Computed values

UNi2Zn3 [Imm2, orthorhombic] by DFT (r2SCAN) → net moment 0.00 μB per atom
CsLa3Ni8Ge6As2 [P4/mmm, tetragonal] by DFT (r2SCAN) → theoretical band gap 0.00 eV
RbSc3Ti3N7 [R3m, rhombohedral] by DFT (r2SCAN) → volume 11.5 Å³ per atom
Ba2La5As3S4 [R-3m] by DFT (r2SCAN) → energy of formation -2.19 eV per atom
BaLaIrH6Te [P2/m, monoclinic] by DFT (r2SCAN) → density 6.31 g/cm³, cohesive energy 3.84 eV/atom
CuHfF7 [P2_1, monoclinic], double counting: following, kelvin: 600 by r2SCAN+DMFT at 600 K with no U on the anions, paramagnetic → paramagnet's gap by DMFT 2.2 eV, paramagnet's largest lasting local moment along one axis by DMFT 1.54 μB, largest instantaneous local moment along one axis by DMFT 1.64 μB
SiTe2 [I41/acd] by r2SCAN+rVV10 → energy of formation -0.07 eV per atom
IrSn2 [Cmce, orthorhombic] by DFT (r2SCAN) → energy of formation -0.27 eV per atom
MgIn5 [I4/mcm] by r2SCAN+rVV10 (remark: with most of the surface rearranged) → mean surface energy of the equilibrium shape 0.58 J/m², share of the equilibrium shape on its main form of face 27 %, flatness of the equilibrium shape 1, elongation of the equilibrium shape 1.03, sphericity of the equilibrium shape 0.97, formation energy of a 5 nm particle 0.095 eV per atom
wurtzite GaN [P6_3mc, hexagonal] by hybrid DFT (HSE06) → theoretical least direct gap 3.20 eV, theoretical band gap with spin-orbit coupling 3.19 eV [observed: band gap = 3.4 eV (wurtzite, optical), band gap = 3.39 eV (2H, direct)]
CuTcO4(201) slab [Pna2_1, orthorhombic] by r2SCAN+U+rVV10 → surface energy 0.32 J/m²
Mn2ZnB2 [Cmmm, orthorhombic] by DFT (r2SCAN) → energy of formation -0.27 eV per atom
RhIrP [Fm-3m] by DFT (r2SCAN) → density 12.82 g/cm³, energy above competing phases -5 meV/atom, cohesive energy 5.98 eV/atom, states at Fermi level 0.27 per eV per atom
Co3Ge [Pm-3m, cubic] by DFT (r2SCAN) → density 8.92 g/cm³, states at Fermi level 0.69 per eV per atom
LiMgMnIn13GaAs16 [C2, monoclinic] by r2SCAN+rVV10 → net moment 0.12 μB per atom
LiMgBeInTe4 [I-4, tetragonal] by r2SCAN+rVV10 → density 4.63 g/cm³, energy above competing phases 20 meV/atom, cohesive energy 3.22 eV/atom
LaZr35 [P-6m2] by DFT (r2SCAN) → theoretical band gap 0.00 eV
HfW3Cl10 [C2/m, monoclinic] by r2SCAN+rVV10 → volume 28.0 Å³ per atom
Ti2SiTe2 [R-3m, rhombohedral] by r2SCAN+rVV10 → exfoliation energy 26.5 meV/Å², exfoliation energy without the dispersion term 7.7 meV/Å²
Ba2PdO3 [Immm, orthorhombic] by G₀W₀@r2SCAN (with r2SCAN's spin-orbit coupling added) → theoretical least direct gap by G0W0 with spin-orbit coupling 2.29 eV, theoretical excess of the least direct gap over the band gap by G0W0 with spin-orbit coupling 0.59 eV
Zr3Ti2ZnSb3 [P6_3/mcm, hexagonal] by r2SCAN+rVV10 → net moment 0.00 μB per atom
Se5S [C2, monoclinic] by DFT (r2SCAN) → energy of formation 0.02 eV per atom
Rb2MnSnSe2S2 [P-42_1m, tetragonal] by r2SCAN+rVV10 → volume 27.8 Å³ per atom
Ti2CoPd5 [Pmmm] by DFT (r2SCAN) → density 9.98 g/cm³, energy above competing phases 49 meV/atom, cohesive energy 4.86 eV/atom, states at Fermi level 0.40 per eV per atom
VRe2 [I4/mmm], (103) surface by DFT (r2SCAN) → surface energy 3.34 J/m²
Co3Pt [P2/c, monoclinic] by DFT (r2SCAN) → largest atomic moment 2.02 μB, magnetisation 1.44 T, size of the spin polarisation at Fermi level 66 %, lead of parallel spins over the best other order 39 meV per magnetic atom [observed: Co3Pt (phase not stated): saturation magnetisation = 1.382 T]
Ta2MnCo3(11-23) slab [R-3m, rhombohedral] by DFT (r2SCAN) → surface energy 2.75 J/m²
orthorhombic CuGeO3 [Pmma, orthorhombic], compare: mixture by DFT (LDA) → volume in LDA 11.37 Å³ per atom, formation energy in LDA -1.409 eV per atom, largest moment on an atom in LDA 0.51 μB [observed: volume = 11.95 Å³/atom (diffraction)]
CuHgBeAlTe4 [I-4, tetragonal], H_i defect by the study of a defect (r2SCAN, against HSE06's band edges) → defect's formation energy in mid-gap, under the growth that favours it 1.74 eV
Mg2Hg8SeS9 [P1, triclinic] by r2SCAN+rVV10 → volume 22.2 Å³ per atom
K9Hg5TlTe5 [P1, triclinic] by hybrid DFT (HSE06) → theoretical band gap 1.71 eV
CaFeB2 [Pnma, orthorhombic] by DFT (r2SCAN) → net moment 0.00 μB per atom